Computed values

Formula & Symmetry & System & Method & Remark & Result & lab value \\
\hline
B2 RhAl & Pm-3m & Ru substituting for Al, 3.12% Ru & PBEsol & - & unit cell dimension a 2.975 Å; ⟨d$_{NN}$⟩ (dopant site, 8-fold coordination) 2.637 Å; volumetric strain based on volume per atom 0.315 % & - \\
tetragonal NbW$_{3}$Si$_{8}$ & P4/mmm, no. 123 & substitutional arsenic impurity at the silicon site (site 4 of 4), 1 in 32 & r²SCAN & - & unit cell dimension a 3.228 Å; lattice parameter c 15.82 Å; ⟨d$_{NN}$⟩ (dopant site, 10-fold coordination) 2.684 Å; volumetric strain based on volume per atom 0.361 % & - \\
YBO2Se & Cmc21 & - & HSE06 & - & unit cell dimension a 5.617 Å; unit-cell edge length b 16.58 Å; lattice parameter c 4.172 Å; mass per unit volume 3.602 g/cm3; nearest-neighbor distance averaged over all atoms 1.823 Å; minimum distance between any two atoms 1.320 Å & a = 5.662, b = 16.586 Å (on the paper's own axes) \\
rhombohedral In$_{3}$Ga$_{2}$AlN$_{6}$ & R3, no. 146 & substitutional cadmium impurity at the gallium site (site 1 of 2), 1 in 4 & r²SCAN & - & unit cell dimension a 5.855 Å; lattice parameter c 16.52 Å; ⟨d$_{NN}$⟩ (dopant site, 4-fold coordination) 2.268 Å; volumetric strain based on volume per atom 2.689 % & - \\
tetragonal BaV$_{2}$P$_{2}$ & I4/mmm, no. 139 & - & r²SCAN & - & unit cell dimension a 3.815 Å; lattice parameter c 13.57 Å & - \\
monoclinic Hg$_{3}$Zn$_{4}$Te$_{7}$ & Cm, no. 8 & substitutional silver impurity at the zinc site (site 1 of 4), 1 in 12 & r²SCAN & - & unit cell dimension a 7.713 Å; unit-cell edge length b 4.455 Å; lattice parameter c 25.77 Å; ⟨d$_{NN}$⟩ (dopant site, 4-fold coordination) 2.768 Å; volumetric strain based on volume per atom 0.221 % & - \\
tetragonal MnFe$_{3}$Ni & I4mm, no. 107 & - & r²SCAN & - & unit cell dimension a 2.838 Å; lattice parameter c 14.98 Å; mass per unit volume 7.738 g/cm3; nearest-neighbor distance averaged over all atoms 2.471 Å; minimum distance between any two atoms 2.428 Å & - \\
CdO & P63/mmc & - & HSE06 & - & unit cell dimension a 3.857 Å; lattice parameter c 4.760 Å; mass per unit volume 6.954 g/cm3; nearest-neighbor distance averaged over all atoms 2.227 Å; minimum distance between any two atoms 2.227 Å & CdO (Fm-3m): density = 8 g/cm³ \\
tetragonal CaRhAl$_{5}$ & P4/mmm, no. 123 & substitutional lanthanum impurity at the calcium site, 1 in 4 & r²SCAN & - & unit cell dimension a 4.305 Å; lattice parameter c 6.957 Å; ⟨d$_{NN}$⟩ (dopant site, 12-fold coordination) 3.070 Å; volumetric strain based on volume per atom 1.705 % & - \\
M-type gadolinium orthotantalate & C2/c, no. 15 & substitutional tungsten impurity at the gadolinium site, 1 in 4 & PBEsol & - & unit cell dimension a 6.951 Å; unit-cell edge length b 11.00 Å; lattice parameter c 4.993 Å; ⟨d$_{NN}$⟩ (dopant site, 8-fold coordination) 2.346 Å; volumetric strain based on volume per atom -2.215 % & - \\
tetragonal Fr$_{2}$HgF$_{2}$Cl$_{2}$ & I4/mmm, no. 139 & - & HSE06 & - & unit cell dimension a 5.044 Å; lattice parameter c 16.40 Å; mass per unit volume 6.014 g/cm3; nearest-neighbor distance averaged over all atoms 2.692 Å; minimum distance between any two atoms 2.455 Å & - \\
In3Al4As5Sb2 & Cm & Pb substituting for In (site 2 of 3), 1 in 9 & r²SCAN & - & unit cell dimension a 7.377 Å; unit-cell edge length b 4.257 Å; lattice parameter c 24.54 Å; ⟨d$_{NN}$⟩ (dopant site, 4-fold coordination) 2.784 Å; volumetric strain based on volume per atom 1.168 % & - \\
monoclinic Cd$_{5}$ZnS$_{5}$Te & Cm, no. 8 & substitutional chlorine impurity at the sulfur site (site 3 of 5), 1 in 15 & r²SCAN & - & unit cell dimension a 15.60 Å; unit-cell edge length b 4.184 Å; lattice parameter c 10.01 Å; ⟨d$_{NN}$⟩ (dopant site, 4-fold coordination) 2.753 Å; volumetric strain based on volume per atom 1.742 % & - \\
Ba3Ti4O9 & R-3m & - & r²SCAN & - & unit cell dimension a 5.652 Å; lattice parameter c 22.91 Å & - \\
BaRuO4F & C2/m & Co substituting for Ru, 1 in 4 & PBEsol & - & unit cell dimension a 10.50 Å; unit-cell edge length b 8.215 Å; lattice parameter c 7.297 Å; ⟨d$_{NN}$⟩ (dopant site, 4-fold coordination) 1.643 Å; volumetric strain based on volume per atom -1.726 % & - \\
orthorhombic Co$_{4}$Ni$_{3}$ & Immm, no. 71 & - & PBEsol & - & unit cell dimension a 2.429 Å; unit-cell edge length b 3.517 Å; lattice parameter c 17.04 Å; mass per unit volume 9.398 g/cm3; nearest-neighbor distance averaged over all atoms 2.426 Å; minimum distance between any two atoms 2.423 Å & - \\
cubic Ga$_{15}$NiSb$_{16}$ & I$\bar{4}$3m, no. 217 & - & r²SCAN & - & unit cell dimension a 12.21 Å & - \\
hexagonal Sc$_{6}$MoAs$_{2}$ & P$\bar{6}$2m, no. 189 & - & r²SCAN & - & unit cell dimension a 7.309 Å; lattice parameter c 4.017 Å & - \\
triclinic Y$_{2}$PbTe$_{4}$ & P$\bar{1}$, no. 2 & - & PBEsol & - & unit cell dimension a 4.352 Å; unit-cell edge length b 7.522 Å; lattice parameter c 8.575 Å & - \\
tetragonal Mg$_{5}$Pd$_{4}$Ni & P4/mmm, no. 123 & substitutional cobalt impurity at the palladium site (next to 8 Mg, 1 Ni and 5 Pd), 1 in 16 & r²SCAN & - & unit cell dimension a 3.149 Å; lattice parameter c 15.30 Å; ⟨d$_{NN}$⟩ (dopant site, 14-fold coordination) 2.856 Å; volumetric strain based on volume per atom -0.766 % & - \\
cubic Y$_{2}$PdAg & Fm$\bar{3}$m, no. 225 & - & r²SCAN & - & unit cell dimension a 7.116 Å & - \\
trigonal ordered CdTe$_{0.5}$Se$_{0.5}$ & P3m1, no. 156 & - & r²SCAN & - & unit cell dimension a 4.488 Å; lattice parameter c 7.344 Å; mass per unit volume 5.591 g/cm3; nearest-neighbor distance averaged over all atoms 2.706 Å; mean interatomic distance between tellurium and its 4 nearest neighbouring atoms 2.810 Å & - \\
trigonal Hf$_{6}$GeAs$_{2}$ & P31m, no. 157 & - & r²SCAN & - & unit cell dimension a 7.226 Å; lattice parameter c 3.812 Å & - \\
trigonal Ba$_{5}$V$_{5}$O$_{14}$ & P$\bar{3}$m1, no. 164 & substitutional hafnium impurity at the vanadium site (site 2 of 3), 1 in 5 & r²SCAN & doubtful & unit cell dimension a 5.856 Å; lattice parameter c 12.06 Å; ⟨d$_{NN}$⟩ (dopant site, 6-fold coordination) 2.077 Å; volumetric strain based on volume per atom 3.171 % & - \\